Computed values

ordered Ta0.5Nb0.5C [P-6m2, No. 187], at 10 gigapascals | GGA-PBE (remark: without LO-TO splitting) | highest zone-center phonon 710 cm-1
Ti3Mn3Sn2 [P-6m2], +0.5% uniaxial strain along [0001] | GGA-PBE (remark: doubtful) | mean transverse strain -0.122 %
BiBrCd2 [P-6m2, No. 187], using the Mn2BiBr cell parameters | DFT-LDA | density of states at the Fermi level 0.353 states/eV per atom | mean Fermi velocity 6.865 10⁵ m/s
Zr2Mo2InTe8 [Imm2] | GGA-PBEsol | density of states within about 0.4 eV of the Fermi level 0.373 states/eV per atom | largest spin moment on one atom 0.000 μB
ordered W0.125Mo0.875N [P3m1, No. 156] | PET-OMat-S (machine-learned potential) | volume 10.1 Å³/atom
FePt3 [P4/mmm, No. 123] | MEAM (force field) | volume 14.2 Å³/atom [experiment: FePt3 (Pm-3m): volume = 14.42 Å³/atom (diffraction)]
ordered Hg0.25Mg0.75S0.5Se0.5 [P3m1, No. 156] | SevenNet-0 (machine-learned potential) | volume 26.1 Å³/atom
PtSe2, two-dimensional crystal, +1.2% in-plane biaxial strain | GGA-PBEsol | ionization potential 5.72 eV
D022 Al3Hf [I4/mmm, No. 139] | vdW-DF-cx | density of states within about 0.2 eV of the Fermi level 0.320 states/eV per atom | mean Fermi velocity 6.439 10⁵ m/s
HfGeO4 [I-4m2] | GGA-PBE | computed smallest direct gap 3.328 eV
half-Heusler LuNiSb [F-43m] | r2SCAN meta-GGA | formation energy -0.96 eV/atom
Ga2AlAs3 [Imm2], +1.6% biaxial strain in the (001) plane, other dimensions held | PET-OMat-S (machine-learned potential) | energy relative to the unstrained cell 5.211 meV/atom | mean in-plane stress, positive in tension 2.132 GPa